Simulation summary

[PBE0@PBE] InAl2N3 in Cm, +2.4% biaxial strain in the (010) plane, other dimensions held: calculated Eg^dir = 3.143 eV
[HSE06@PBE] ordered Ge0.5Si2.5N4 in Pm, no. 6, -3% biaxial strain in the (001) plane: calculated Eg^dir = 5.698 eV
[GGA-PBE] TaO2F in P4_2/mmc, no. 131, -2.4% biaxial strain in the (100) plane, other dimensions held: calculated Eg^dir = 2.675 eV [measured: unstrained TaO2F (perovskite-type with empty A site, Pm-3m): band gap = 4.1 eV (powder, diffuse reflectance)]
[revTPSS] Pb2ZrTiO6 in R3m, no. 160: calculated Eg^dir = 2.806 eV
[PBE0] ordered Sn0.5Ge0.5Te in Cm, no. 8, +2.25% biaxial strain in the (001) plane, other dimensions held: calculated Eg^dir = 1.224 eV
[GW (G0W0@PBE)] Mg3S2Se in P-3m1, no. 164, -1% biaxial strain in the (11-20) plane: calculated Eg^dir = 4.378 eV
[HSE06@PBE] InGa2AlO6 in R3, -2.25% uniaxial strain along [1-100]: calculated Eg^dir = 4.819 eV
[DFT-LDA] B12PbSn in P4/mmm, no. 123, at 12 GPa: calculated Eg^dir = 0.778 eV
[LDA (VWN)] YGe2SbTe5 in P3m1, no. 156: calculated Eg^dir = 0.570 eV
[HSEsol] GeS, nanosheet: calculated Eg^dir = 1.075 eV
[PBE+D3(BJ)] ordered In0.25Ga0.75Te in P3m1, no. 156: calculated Eg^dir = 0.237 eV
[GGA-PBEsol] 2H-SiC in P63mc, started as wurtzite: calculated Eg^dir = 3.848 eV [measured: SiC (3C, F-43m): smallest direct gap = 6.0 eV (298 K)]
[GFN1-xTB (tight binding)] ordered W0.75Mo0.25S2 in P-6m2, no. 187, at 4 GPa: calculated Eg^dir = 1.366 eV [measured: W0.75Mo0.25S2 (alloy, P63/mmc): band gap = 2.27 eV (1 layer, 300 K, scanning tunnelling spectroscopy)]
[r²SCAN0] GaAl2N3 in P3m1, no. 156: calculated Eg^dir = 5.341 eV [measured: GaAl2N3 (alloy, P63mc): band gap = 4.87 eV (film, optical transmittance and reflectance)]
[GGA-PBE] InScO3 in P63/mmc: calculated Eg^dir = 2.446 eV
[HSE06@PBE] CdHgZn2S4 in P3m1, no. 156, +1% biaxial strain in the (10-10) plane: calculated Eg^dir = 1.714 eV
[GGA-PBEsol] Ba2LaSbO6 in R-3, +2.25% shear strain between [1-100] and [11-20]: calculated Eg^dir = 3.985 eV
[PBE+D3(BJ)] LiBO2 in I-42d, -1% uniaxial strain along [001]: calculated Eg^dir = 7.524 eV [measured: unstrained LiBO2 (P21/c): optical gap = 7.56 eV (vacuum-UV transmission cutoff)]
[HSE06@PBE] rock-salt SrTe in Fm-3m, no. 225: calculated Eg^dir = 3.236 eV [measured: smallest direct gap = 3.6 eV (optical spectroscopy)]
[HSE06@PBE] beta-Y2Si2O7 in C2/m, +0.75% biaxial strain in the (100) plane: calculated Eg^dir = 6.683 eV
[LAK] Rb2Ge2Cl3I3 in Pmmm, no. 47: calculated Eg^dir = 0.294 eV
[HSE06@PBE] Al3AsSb2 in P3m1, no. 156: calculated Eg^dir = 1.064 eV
[PBE0] wurtzite Si0.5Ge0.5 in P6_3mc, no. 186, +1.2% uniaxial strain along [11-20] (remark: doubtful: the step to a band edge, which was taken from another method's bands, may not hold here): calculated Eg^dir = 1.643 eV
[r²SCAN] otavite (CdCO3): calculated Eg^dir = 4.349 eV